- Al2In2N3As in C2, No. 5, on the lattice of In2Al2N3P: DFT-HSE06 theoretical minimum vertical band gap 0.968 eV
- NiCN2 in P-6m2, No. 187: DFT-r2SCAN theoretical electronic band gap 1.20 eV
- Y4TeSe3F4 in Cm, No. 8: DFT-PBEsol bulk modulus K 69 GPa
- Ni3V2 in I4/mmm, No. 139, on the lattice of V2Pd3: DFT-PBEsol average DOS within approximately ±0.2 eV of the Fermi level 1.287 states/eV per atom
- Zr2LiS4 in P2/m, on the lattice of Zr2InS4: DFT-PBEsol average DOS within approximately ±0.2 eV of the Fermi level 0.335 states/eV per atom
- Ba2CaGeTe4 in P2/m: SevenNet-l3i5 (machine-learned potential) E_form -1.28 eV/atom
- Au2Ca2PSb in P3m1, No. 156: MS2 average DOS within approximately ±0.2 eV of the Fermi level 0.179 states/eV per atom
- In6P3As2Sb in Pmm2, No. 25: DFT-r2SCAN mean atomic volume 28.1 Å3/atom
- Mo2YLaN6 in Amm2, No. 38, -2.25% biaxial strain in the (010) plane: TPSS theoretical electronic band gap 0.65 eV
- orthorhombic InYO3, +0.75% shear strain between [001] and [010]: DFT-HSE06 theoretical electronic band gap 4.29 eV [expt.: unstrained InYO3 (P63cm): band gap 3.8 eV (powder, diffuse reflectance edge)]
- Mo3ZrSe2Te6 in P3m1, No. 156: rVV10 E_form -0.39 eV/atom
- zinc-blende CaO: DFT-r2SCAN mean atomic volume 17.7 Å3/atom [expt.: CaO (Fm-3m): volume 13.92 Å³/atom (300 K, diffraction)]
- HgCd4S4Se in R3m, No. 160: HISS theoretical electronic band gap 1.38 eV
- HgCd2MgS4 in I-42m, No. 121: DFT-PBEsol m_e* 0.14 m0
- Mo5Ti in Cmmm, No. 65: SevenNet-l3i5 (machine-learned potential) E_form -0.12 eV/atom
- ε-Hf3N2: DFT-r2SCAN unit-cell edge length a 3.209 Å, c 23.31 Å, density ρ 13.50 g/cm³, average distance from each atom to its closest neighbor 2.268 Å [expt.: a = 3.206, c = 23.26 Å (ε, X-ray powder diffraction)]
- Cd4S2SeTe in Amm2, No. 38: PET-OMat-S+D3(BJ) (machine-learned potential) bulk modulus K 51 GPa
- RbC2N2Br in C2/m: DFT-PBEsol density ρ 2.114 g/cm³, average distance from each atom to its closest neighbor 1.630 Å, unit-cell edge length a 7.899 Å, lattice parameter b 4.633 Å, c 9.529 Å, angle β between the conventional lattice vectors a and c 101.6 degrees
- XA-type CoFe2Si, +1.5% biaxial strain in the (001) plane: DFT-HSE06 (remark: doubtful: the run may have ended in a false, metastable or unconverged electronic or spin state; without LO-TO splitting) top zone-centre optical mode 338 cm-1
- Li2KAs in Pmmn, No. 59: DFT-HSE06 theoretical minimum vertical band gap 1.379 eV
- AuTlI2 in C2/m, No. 12: TPSS mean atomic volume 44.2 Å3/atom
- VLaNaO4 in P4/nmm, No. 129, -0.75% uniaxial strain along [001]: HSE12 (remark: not the ground state) net magnetic moment μ 0.14 μB per atom
- Mo2ZrO8 in Pmn2_1, No. 31, +1.6% biaxial strain in the (001) plane: DFT-PBEsol strain energy per atom 3.029 meV atom⁻¹, half-trace of the in-plane stress tensor (compression negative) 1.583 GPa
- Ba3P2O2Se6 in P-3m1, +0.75% biaxial strain in the (0001) plane: DFT-r2SCAN perpendicular strain ε_⊥ along the (0001) normal -0.374 %